Computed values

HgAsP (R3m) was studied in DFT-r2SCAN, where its E_f equals 0.04 eV atom⁻¹. Within DFT-PBEsol, Zn3Hg5Se4Te4 (P3m1) (Cm-ordered, unlike-pair fraction 50%) is found to have an E_f of -0.27 eV atom⁻¹. MgZn3Se3Te (R3m) was studied in SOGGA (remark: doubtful: it includes the strain energy of another functional's geometry), where its E_f equals -0.65 eV atom⁻¹. Ti2Mg5 (R-3m) was studied in MACE-MPA-0 (machine-learned potential), where its E_f equals 0.05 eV atom⁻¹. GaSbSe (Cm) was studied in r2SCAN+rVV10, where its computed E_g equals 1.41 eV. C8H4N2S2 (P21/c) was studied in DFT (LDA) (remark: doubtful), where its electron band mass equals 7.00 mₑ. Within DFT-PBEsol, Ba2Mo2CO5 (P4/mmm) (remark: without LO-TO splitting) is found to have a highest-frequency Γ mode without LO–TO splitting of 745 cm^-1. BPH5Br (Cmc21) was studied in HSE06+D3, where its electron band mass equals 1.44 mₑ. Within PET-OMat-S (machine-learned potential), Cr2Mn (C2/m) (-1.5% biaxial strain parallel to (010)) is found to have a V/N of 11.1 Å³/atom. Within DFT-r2SCAN, Co4PtAl5 (P4/mmm) (-0.8% biaxial strain in the (001) plane) is found to have an out-of-plane strain normal to (001) of 0.806 %. In experiments on Kr (solid, Fm-3m) at ambient pressure, the band gap is 11.6 eV (single crystal). Within HSE06+D3, Kr (Fm-3m) (pressurized to 8 GPa) is found to have a computed min. direct gap of 9.311 eV. In experiments on unstrained SO2 (Aea2), the volume is 18.45 Å³/atom (143 K, diffraction). Within r2SCAN+D3(BJ), SO2 (Aea2) (+1% [010] uniaxial strain) is found to have a V/N of 16.9 Å³/atom. Within DFT-HSE06, B7NP6 (I-4m2) is found to have a computed min. direct gap of 1.350 eV. When RhGa (Pm-3m) is measured, the volume is 13.55 Å³/atom (diffraction). RhGa (P213) was studied in PET-MAD-S 1.6 (machine-learned potential), where its V/N equals 14.1 Å³/atom. Within BEEF-vdW, InGaSeTe (P-6m2) is found to have a computed E_g of 0.00 eV. wolframite-type NiMoO4 (magnetic ordering: UUD) was studied in DFT-PBEsol, where its magnetic moment per atom equals 0.11 μB per atom.